Computed values

GGA-PBE gives Be4CrAl (space group P-3m1) a largest spin moment on one atom of 0.220 μB.

GGA-PBEsol gives MnP (space group Pnma) a density of states within about 0.2 eV of the Fermi level of 1.053 states/eV per atom.

MACE-MPA-0 (machine-learned potential) gives CdIn2O4 (space group Imma) (+0.75% biaxial strain in the (001) plane) an energy relative to the unstrained cell of 0.669 meV/atom and a mean in-plane stress, positive in tension of 0.985 GPa.

GGA-PBEsol predicts that ordered Sn0.25Si0.25Ge0.5 (space group I-42d) (-3% isotropic strain within the (001) plane) (remark: without LO-TO splitting) has a top optical phonon of 411 cm-1.

GGA-PBE predicts that FeNi3 (space group Cmmm) has a computed band gap of 0.00 eV.

optB88-vdW gives ordered Nb0.5Ta0.5P (space group P-6m2) (uniaxial strain ∥ [1-100]: -1%) a density of states within about 0.2 eV of the Fermi level of 0.177 states/eV per atom and a mean Fermi velocity of 3.590 10⁵ m/s.

HSE06 predicts that CsPbClBr2 (space group P4/mmm) (at 1.5 GPa) has a computed smallest direct gap of 2.297 eV. Experimentally, CsPbClBr2 (alloy, Pnma) at ambient pressure has a band gap of 2.59 eV.

r²SCAN predicts that Ga2AlPAs2 (space group Imm2) has a volume of 21.9 Å³/atom.

PET-MAD-S 1.6+D3(BJ) (machine-learned potential) predicts that wurtzite GaSb (space group P6_3mc) has a volume of 28.4 Å³/atom.

GGA-PBE predicts that ordered Ge0.25Si0.75O2 (space group Fmm2) has a lattice constant a of 5.390 Å, a lattice constant b of 12.91 Å, a lattice constant c of 13.16 Å, a density of 2.066 g/cm³ and a mean distance to the nearest neighbour of 1.635 Å.

GGA-PBEsol predicts that Mn2Fe4CdSn (space group R-3m) has a net moment of 1.84 μB/atom.

GGA-PBE gives willemite-II Si3N4 (space group I-43d) (uniaxial strain ∥ [001]: -1.5%) a density of 3.427 g/cm³, a mean distance to the nearest neighbour of 1.753 Å, a shortest distance from N to its first shell of neighbours of 1.752 Å, a longest distance from N to its first shell of neighbours of 1.756 Å and a mean transverse strain of 0.507 %. In the lab, unstrained Si3N4 (β, P63/m) shows a density of 3.187 g/cm³ (calculated from lattice constants).

GGA-PBEsol predicts that NiPd (space group P-6m2) has an elastic constant C13 of 153.8 GPa, an elastic constant C33 of 321.1 GPa, an elastic constant C44 of 52.67 GPa, a largest spin moment on one atom of 0.803 μB, a Drude plasma energy (mean over directions) of 6.041 eV and a Drude plasma energy (in the basal plane) of 6.026 eV.

GGA-PBE predicts that Ga2AlNAs2 (space group P3m1) (+0.75% biaxial strain in the (0001) plane) has a density of states within about 0.2 eV of the Fermi level of 0.102 states/eV per atom, an energy relative to the unstrained cell of 0.802 meV/atom and a mean in-plane stress, positive in tension of 1.098 GPa.

PBE+D3(BJ) predicts that TaNbW2Se8 (space group Pmm2) (-3.6% biaxial strain in the (010) plane) has a volume of 19.3 Å³/atom.

GGA-PBEsol gives LuAlGeO5 (space group Amm2) (at 6 GPa) a computed band gap of 2.63 eV.